compound, space group, method, atomic volume [Å³/atom], observed
PbMg3Ga8Sn4N16, "I-4m2, tetragonal", r2SCANh, 12.9, -
BaAl2O4, "Pnma, orthorhombic", r2SCAN, 12.0, BaAl2O4 (P6322): volume = 14.88 Å³/atom (diffraction)